{"compound": "NaZn2Ge2", "space_group": "I4/mmm", "system": "+2% uniaxial strain along [001]", "method": "MACE-MPA-0 (machine-learned potential)", "lowest Γ-point phonon frequency excluding acoustic modes (imaginary reported as negative) [cm⁻¹]": 26.12}
{"compound": "CdZnO2", "space_group": "P3m1", "system": "+3% biaxial strain in the (0001) plane", "method": "GGA-PBEsol", "strain energy per atom [meV/atom]": 9.407, "mean in-plane normal stress in the tension-positive convention [GPa]": 3.549}
{"compound": "Sb2GaP2As", "space_group": "Imm2", "method": "GGA-PBEsol", "mean atomic volume [Å³/atom]": 20.9}
{"compound": "Sr₂HfZrO₆", "space_group": "Pmm2, orthorhombic", "system": "same cell size and shape as Sr₂HfTiO₆", "method": "LDA", "calculated band gap E_g [eV]": 3.48}
{"compound": "MgHg₃Zn₂S₆", "space_group": "P3m1, trigonal", "system": "-1.5% [0001] uniaxial strain", "method": "HSE06@PBE", "calculated band gap E_g [eV]": 1.27}
{"compound": "HfTi₂VO₈", "space_group": "Cm, monoclinic", "system": "(001) biaxial strain, ε = -3%", "method": "GGA-PBE", "mean atomic volume [Å³/atom]": 12.3}
{"compound": "In₂TeSe", "space_group": "R3m, rhombohedral", "method": "PET-OMAD-S+D3(BJ) (machine-learned potential)", "Voigt–Reuss–Hill shear modulus [GPa]": 15.58, "Hill-averaged Young's modulus [GPa]": 40.32, "stiffness matrix element C11 [GPa]": 61.28, "stiffness matrix element C12 [GPa]": 23.08, "stiffness matrix element C13 [GPa]": 17.86, "stiffness matrix element C33 [GPa]": 54.87}
{"compound": "Zr6TiGeO16", "space_group": "C2", "system": "-2.4% biaxial strain in the (001) plane", "method": "r²SCAN", "harmonic average of the effective mass of holes over crystal directions [m₀]": 2.010, "strain energy per atom [meV/atom]": 10.53, "mean in-plane normal stress in the tension-positive convention [GPa]": -6.344}
{"compound": "Rb₄HCl₃", "space_group": "P4/mmm, tetragonal", "method": "GGA-PBEsol", "static k value": 8.9}
{"compound": "SrSnTi₂S₆", "space_group": "P4/mmm, tetragonal", "method": "MACE-MPA-0 (machine-learned potential)", "lowest Γ-point phonon frequency excluding acoustic modes (imaginary reported as negative) [cm⁻¹]": -134.8}
{"compound": "Zn2SSe", "space_group": "Pmn21", "system": "+0.8% biaxial strain in the (010) plane", "method": "HSE06@PBE", "calculated band gap E_g [eV]": 2.60}
{"compound": "MnFeCo", "space_group": "I4mm, tetragonal", "method": "GGA-PBE", "remark": "doubtful", "near-Fermi-level density of states (DOS, window half-width ≈ 0.2 eV) [states/eV per atom]": 1.505, "average v_F [10⁵ m/s]": 2.521, "spin polarisation near the Fermi level [%]": -28.03, "largest single-site spin moment (m_max) [μ_B]": 1.875, "direction-averaged Drude plasma frequency [eV]": 5.549, "unscreened plasma energy in the basal plane [eV]": 6.039}
{"compound": "Na5LiSe6", "space_group": "P-62m", "system": "+0.8% uniaxial strain along [001]", "method": "GGA-PBEsol", "mean atomic volume [Å³/atom]": 24.5}
{"compound": "V₃Nb₃CN₅", "space_group": "Cm, monoclinic", "method": "GGA-PBEsol", "near-Fermi-level density of states (DOS, window half-width ≈ 0.4 eV) [states/eV per atom]": 0.412}
{"compound": "InAl", "space_group": "Cmmm, orthorhombic", "method": "LDA", "mean atomic volume [Å³/atom]": 21.1}
{"compound": "Pa₃Sb₄", "space_group": "I4̄3d, cubic", "system": "+1% [110] uniaxial strain", "method": "MACE-MPA-0 (machine-learned potential)", "strain energy per atom [meV/atom]": 0.820, "uniaxial stress σ (positive in tension) [GPa]": 0.968}
{"compound": "MnS₂", "space_group": "Pa3̄, cubic", "system": "-2.25% axial strain along [111] at fixed cross-section", "method": "HSE06", "magnetic moment per atom [μ_B/atom]": 0.33}
{"compound": "La₂Cl₃I₃", "space_group": "Amm2, orthorhombic", "system": "-0.75% [100] uniaxial strain", "method": "PBE+D3(BJ)", "strain energy per atom [meV/atom]": 0.260, "uniaxial stress σ (positive in tension) [GPa]": -0.358}
{"compound": "ZnSnN2", "space_group": "Ima2", "method": "GGA-PBE", "mean atomic volume [Å³/atom]": 14.0}
{"compound": "PbO", "space_group": "Fm3̄m, cubic", "method": "GGA-PBEsol", "Voigt–Reuss–Hill shear modulus [GPa]": 38.56, "Hill-averaged Young's modulus [GPa]": 102.4, "Poisson's ratio (Voigt–Reuss–Hill average)": 0.328, "polycrystalline longitudinal elastic wave velocity v_l [km s⁻¹]": 3.755, "transverse sound velocity v_t of the polycrystalline aggregate [km s⁻¹]": 1.900, "Debye temperature from elastic wave velocities [K]": 244.9}
{"compound": "WTi₂", "space_group": "I4/mmm, tetragonal", "method": "GGA-PBEsol", "mean atomic volume [Å³/atom]": 16.0}
{"compound": "In₄SbAs₃", "space_group": "P4̄3m, cubic", "method": "GFN1-xTB (tight binding)", "mean atomic volume [Å³/atom]": 29.7}
{"compound": "BeZnSe₂", "space_group": "P3m1, trigonal", "system": "strained +4.5% in shear between [11̄00] and [0001]", "method": "GW (G0W0 from PBE)", "calculated minimum direct energy gap [eV]": 3.474}
{"compound": "MgCdZn₂O₄", "space_group": "P3m1, trigonal", "system": "-1.5% (0001) biaxial strain, out-of-plane dimension fixed", "method": "GGA-PBE", "CBM effective mass [m₀]": 0.15}
{"compound": "InBN₂", "space_group": "P4̄m2, tetragonal", "system": "+1.5% [110] uniaxial strain", "method": "revTPSS", "remark": "without LO-TO splitting", "top zone-centre optical mode [cm⁻¹]": 866}
{"compound": "Ni₄GeSi₃", "space_group": "Pmc2₁, orthorhombic", "method": "rSCAN", "near-Fermi-level density of states (DOS, window half-width ≈ 0.4 eV) [states/eV per atom]": 0.259}
{"compound": "AlB5P6", "space_group": "Cm", "method": "PET-OMAD-S (machine-learned potential)", "lowest Γ-point phonon frequency excluding acoustic modes (imaginary reported as negative) [cm⁻¹]": 94.18}
{"compound": "L11 CoPt", "method": "GGA-PBEsol", "mean atomic volume [Å³/atom]": 13.1, "experiment": "CoPt (P4/mmm): volume 13.34 Å³/atom (diffraction)"}
{"compound": "SiO₂", "space_group": "P6₂22, hexagonal", "system": "under 6 GPa", "method": "GGA-PBE", "calculated band gap E_g [eV]": 5.66, "experiment": "SiO2 (amorphous) at ambient pressure: band gap 8.9 eV (approximate)"}
{"compound": "h-BN", "space_group": "P63/mmc", "system": "+2% biaxial strain in the (0001) plane, other dimensions held", "method": "rev-vdW-DF2", "average distance from each atom to its closest neighbor [Å]": 1.478, "smallest first-neighbour distance of boron [Å]": 1.478, "distance from B to its farthest first-shell neighbor [Å]": 1.478}
{"compound": "In₃GaSe₄", "space_group": "I4̄2m, tetragonal", "system": "same cell size and shape as In₃GaTe₄", "method": "LDA", "lowest Γ-point phonon frequency excluding acoustic modes (imaginary reported as negative) [cm⁻¹]": -40.42}
{"compound": "zinc-blende CuI", "method": "AM05", "harmonic average of the effective mass of holes over crystal directions [m₀]": 0.400, "experiment": "hole mass 1.4 m_e (from emission band temperature shift, exciton-electron collision emission)"}